GGA-PBEsol gives Mg2Sc3Hf (P4/mmm) an electronic DOS in a window of about ±0.4 eV centered on the Fermi energy of 1.119 states/eV per atom.
GGA-PBEsol predicts that the (001) surface of Ti2ZnO (Cmcm) (6.2 Å film) has a surface energy of 1.6 J/m².
GGA-PBEsol gives a (110)-oriented film of Pt8Pd (approx. thickness: 12 Å, orientation: {100} (parent cubic basis)) a lattice parameter a of 3.912 Å, a unit cell dimension b of 11.73 Å, an average nearest-neighbour interatomic distance of 2.732 Å and a vertical distance between the top and bottom atoms of 9.651 Å.
HSE predicts that Ag4ZnIn2(100) surface (C2/m) (11.6 Å slab) (remark: doubtful: it includes the strain energy of another functional's geometry) has a surface energy of 0.7 J/m².
OFR2 predicts that a neutral Al-on-Ir antisite (site 3 of 3) in La2Ir4AlSn3 (P-4m2) (simulation box of 30 atoms) has an electronic DOS in a window of about ±0.4 eV centered on the Fermi energy of 0.529 states/eV per atom.
r²SCAN predicts that P substituting for Si (site 1 of 3) in Fe4TiSi3 (P4/mmm) (1 in 12) has a lattice parameter a of 3.926 Å, a c-axis lattice parameter of 5.538 Å, an average distance from the dopant site to its 8 nearest neighbors of 2.344 Å and a volumetric strain based on volume per atom of -0.168 %.
GGA-PBEsol gives Mg6AuZn(100) surface (I4/mmm) (11.4 Å slab) a calculated energy gap of 0.0 eV.
GAM predicts that NaHfZr2O6 (Cm) has a calculated energy gap of 0.0 eV.
r²SCAN gives Rh-site Ag in Zr5Rh2Pt (Fmmm) (on 1 of 8 sublattice sites) a substitutional energy of 1.9 eV.
r2SCAN+rVV10 predicts that PbSnS2 (P21/c) has an average interlayer distance d of 5.736 Å.
SevenNet-0 (machine-learned potential) predicts that the (110) surface of Ti3NSe (Cmcm) (12.2 Å film) has a surface energy of 1.6 J/m².
HISS predicts that the (010) surface of orthorhombic-I ZrO2 (Pbca) (10.0 Å film) has a calculated minimum direct band gap of 5.953 eV. Measurements on bulk ZrO2 (monoclinic, P21/c) find a smallest direct gap of 5.3 eV (electron energy loss spectroscopy).
PBEsol+DMFT gives CuAu-type NbIr a largest local d moment surviving at long times in the paramagnet of 0.056 μB and a highest instantaneous on-site magnetic moment of the d electrons of 1.713 μB.
r2SCAN+rVV10 predicts that the (10-10) surface of Pt2NiAl4 (R-3m) (3.6 Å film) has an E_vac − EF of 4.2 eV.
G0W0+BSE predicts that a two-dimensional (2D) nanosheet of WSTe (R3m) (1-layer slab) has a lowest direct exciton binding energy of 0.479 eV and a lowest bright exciton energy of 2.032 eV.
GGA-PBEsol predicts that Ca4Ir4SO13 (C2) (far configuration) has an electronic DOS in a window of about ±0.4 eV centered on the Fermi energy of 0.645 states/eV per atom and an energy of the pair relative to the two isolated defects of 0.005 eV.